DFT results

Within SevenNet-0 (machine-learned potential), Os2Mn8SiGe (No. 12) is found to have an average volume per atom of 12 Å3/atom. InAl3GaSb5 (Cm) was studied in DFT (PBEsol), where its average volume per atom equals 30 Å3/atom. Within N12, Cs2Rb4Au6SbAs3 (Pm) is found to have an average volume per atom of 32 Å3/atom. BeSe2 (No. 205) was studied in MACE-MPA-0 (machine-learned potential), where its average volume per atom equals 18 Å3/atom. Within PET-OMAD-S (machine-learned potential), Li4Si2Se5S (No. 8) is found to have an average volume per atom of 22 Å3/atom. Within DFT (r2SCAN), Ag4PtNb (No. 10) is found to have an average volume per atom of 17 Å3/atom. Within DFT (r2SCAN), Rh4Ni5 (I4/mmm) is found to have an average volume per atom of 12 Å3/atom. YIn2Sc3Pd6 (Immm) was studied in optPBE-vdW, where its average volume per atom equals 19 Å3/atom. Within hybrid DFT (HSE06), AuK2I3Br2 (No. 2) is found to have an average volume per atom of 41 Å3/atom. YSc3Sb3Te (Amm2) was studied in DFT (PBEsol), where its average volume per atom equals 26 Å3/atom. Within MACE-MPA-0 (machine-learned potential), Cs2FeH4 (I4/mmm) is found to have an average volume per atom of 25 Å3/atom. Within DFT (r2SCAN), InRh2Fe (No. 225) is found to have an average volume per atom of 15 Å3/atom. Within PET-MAD-S 1.6 (machine-learned potential), ZnY3 (No. 65) is found to have an average volume per atom of 28 Å3/atom. Within DFT (r2SCAN), HgIn4P4S (R3m) is found to have an average volume per atom of 26 Å3/atom. Within PET-MAD-S 1.6 (machine-learned potential), SnAuPd4Cu2 (No. 38) is found to have an average volume per atom of 15 Å3/atom. Within WC, HfGa2-type Al2Ti is found to have an average volume per atom of 16 Å3/atom. Experiment gives Al2Ti (Cmmm) a volume of 16.09 Å³/atom (diffraction). Within r²SCAN+rVV10, AgGaTe2 (silver gallium telluride) (No. 14) is found to have an average volume per atom of 29 Å3/atom. As measured, AgGaTe2 (I-42d) has a volume of 29.51 Å³/atom (diffraction). Ga2AlV2 (No. 1) was studied in DFT (PBEsol), where its average volume per atom equals 14 Å3/atom. Within DFT (PBEsol), AlGa8Pd6 (No. 148) is found to have an average volume per atom of 16 Å3/atom. HfTiO (P2/m) was studied in DFT (PBEsol), where its average volume per atom equals 13 Å3/atom. HfSnBr6 (No. 12) was studied in rev-vdW-DF2, where its average volume per atom equals 33 Å3/atom. Within DFT (r2SCAN), NiPt5Ge3 (No. 38) is found to have an average volume per atom of 15 Å3/atom. Within rVV10, Sn2V2S3Se5 (No. 8) is found to have an average volume per atom of 23 Å3/atom. Within r²SCAN+rVV10, AlMnTe4 (No. 10) is found to have an average volume per atom of 27 Å3/atom. Within hybrid DFT (HSE06), GaIr2Ca2Si (No. 99) is found to have an average volume per atom of 20 Å3/atom. YLu3As2SbBi (No. 6) was studied in DFT (PBEsol), where its average volume per atom equals 25 Å3/atom. hexagonal lanthanum oxysulfide was studied in DFT (PBEsol), where its average volume per atom equals 19 Å3/atom. Experimentally, La2O2S (P-3m1) has a volume of 19.70 Å³/atom (diffraction). Within r²SCAN+rVV10, α-tin selenide (No. 62) is found to have an average volume per atom of 27 Å3/atom. Experiment gives SnSe (Fm-3m) a volume of 27.27 Å³/atom (diffraction). Within HSE06+D3, Sn2TeSe6 (C2/m) is found to have an average volume per atom of 27 Å3/atom. In3Al5Hg2Sb8Te2 (No. 6) was studied in DFT (PBEsol), where its average volume per atom equals 32 Å3/atom. SnAuNi2 (No. 139) was studied in PET-OMat-S (machine-learned potential), where its average volume per atom equals 15 Å3/atom. AuK2Br5 (No. 107) was studied in MACE-MPA-0 (machine-learned potential), where its average volume per atom equals 36 Å3/atom.